Calculated properties

Formula & Space group & System & experimental value & Method & Remark & Result \\
\hline
PdCuIn4 & I422 & - & - & DFT-r2SCAN & doubtful & DOS within ~0.2 eV of EF 0.371 states/eV per atom \\
SbNS2Cl6 & Immm & at 1 GPa & - & HSE06+D3 & without LO-TO splitting & ω_max(Γ) 1591 cm^-1 \\
NiIn2 & Fm-3m & -1% biaxial strain in the (001) plane & - & WC & - & DOS within ~0.2 eV of EF 0.447 states/eV per atom; mean Fermi velocity ⟨vF⟩ 9.540 10⁵ m/s; strain energy 1.859 meV/atom; average of the two in-plane principal stresses (tension taken as positive) -1.644 GPa \\
rhombohedral indium(II) selenide & - & +1.2% biaxial strain in the (0001) plane & unstrained InSe (gamma (layered), R3m): highest zone-centre phonon 227 cm⁻¹ (Raman) & r2SCAN+D3(BJ) & without LO-TO splitting & ω_max(Γ) 224 cm^-1 \\